{"compound": "ordered ZnS₀.₅Te₀.₅", "space_group": "P3m1", "system": "-2% biaxial strain in the (0001) plane", "method": "MACE-MPA-0+D3(BJ) (machine-learned potential)", "mean atomic volume [Å^3/atom]": 23}
{"compound": "RuCuNb₂", "space_group": "P4/mmm", "method": "r2SCAN meta-GGA", "mean atomic volume [Å^3/atom]": 15}
{"compound": "BAlPSb", "space_group": "P3m1", "method": "PET-OMAD-S (machine-learned potential)", "mean atomic volume [Å^3/atom]": 19}
{"compound": "ordered Mg₀.₅Zn₀.₅O", "space_group": "R3m", "system": "-0.75% biaxial strain in the (0001) plane", "method": "DFT (PBEsol)", "mean atomic volume [Å^3/atom]": 12}
{"compound": "AlN", "experiment": "volume 10.43 Å³/atom (diffraction)", "method": "PET-OMAD-S (machine-learned potential)", "mean atomic volume [Å^3/atom]": 10}
{"compound": "half-Heusler ScAuSn", "space_group": "F-43m", "experiment": "volume 22.04 Å³/atom (diffraction)", "method": "PET-OMat-S+D3(BJ) (machine-learned potential)", "mean atomic volume [Å^3/atom]": 22}
{"compound": "B2 YZn", "space_group": "Pm-3m", "experiment": "volume 22.90 Å³/atom (diffraction)", "method": "optB88-vdW", "mean atomic volume [Å^3/atom]": 23}
{"compound": "B1 MgSe", "method": "DFT (PBEsol)", "mean atomic volume [Å^3/atom]": 20}
{"compound": "InGaAlP₃", "space_group": "P3m1", "method": "GFN1-xTB (tight binding)", "mean atomic volume [Å^3/atom]": 23}
{"compound": "ordered Sc₀.₅In₀.₅N", "space_group": "P3m1", "method": "DFT (PBEsol)", "mean atomic volume [Å^3/atom]": 15}
{"compound": "ordered In₀.₇₅Ga₀.₂₅As", "space_group": "P-4m2", "method": "DFT (PBEsol)", "mean atomic volume [Å^3/atom]": 27}
{"compound": "Hg4Te3Se", "space_group": "P-43m", "method": "DFT (PBE)", "mean atomic volume [Å^3/atom]": 35}
{"compound": "CdSe", "space_group": "Cmc2₁", "experiment": "CdSe (P63mc): volume 28.05 Å³/atom (diffraction)", "method": "bond-order (force field)", "mean atomic volume [Å^3/atom]": 28}
{"compound": "Ta", "space_group": "Im-3m", "system": "at 16 GPa", "experiment": "Ta (Im-3m) at ambient pressure: volume 18.01 Å³/atom (diffraction)", "method": "r2SCAN meta-GGA", "mean atomic volume [Å^3/atom]": 17}
{"compound": "Li", "space_group": "Fm-3m", "experiment": "volume 21.35 Å³/atom (diffraction)", "method": "DFT-LDA", "mean atomic volume [Å^3/atom]": 19}
{"compound": "Ni₂AgIn", "space_group": "Fm-3m", "method": "DFT (PBEsol)", "mean atomic volume [Å^3/atom]": 14}
{"compound": "hexagonal VB₂", "system": "at 10 GPa", "experiment": "VB2 (P6/mmm) at ambient pressure: volume 7.82 Å³/atom (diffraction)", "method": "r2SCAN meta-GGA", "mean atomic volume [Å^3/atom]": 8}
{"compound": "LiF", "experiment": "volume 8.17 Å³/atom (diffraction)", "method": "PET-OMat-S (machine-learned potential)", "mean atomic volume [Å^3/atom]": 8}
{"compound": "HfNb₃C₄", "space_group": "Pm-3m", "method": "PET-OMAD-S (machine-learned potential)", "mean atomic volume [Å^3/atom]": 11}
{"compound": "ordered Si₀.₅Ge₀.₅", "space_group": "P-6m2", "system": "-3.6% biaxial strain in the (10-10) plane", "method": "r2SCAN meta-GGA", "mean atomic volume [Å^3/atom]": 20}
{"compound": "ZnSe", "system": "at 4 GPa", "experiment": "ZnSe (F-43m) at ambient pressure: volume 22.55 Å³/atom (diffraction)", "method": "DFT-LDA", "mean atomic volume [Å^3/atom]": 20}
{"compound": "AuCu3-type YIn₃", "system": "+1% biaxial strain in the (001) plane", "experiment": "unstrained YIn3 (Pm-3m): volume 24.33 Å³/atom (diffraction)", "method": "r2SCAN meta-GGA", "mean atomic volume [Å^3/atom]": 25}
{"compound": "Heusler ScPd2Sn", "space_group": "Fm-3m", "experiment": "volume 17.19 Å³/atom (diffraction)", "method": "MS2", "mean atomic volume [Å^3/atom]": 17}
{"compound": "xenotime YPO₄", "space_group": "I4₁/amd", "experiment": "volume 11.90 Å³/atom (diffraction)", "method": "DFT (PBEsol)", "mean atomic volume [Å^3/atom]": 12}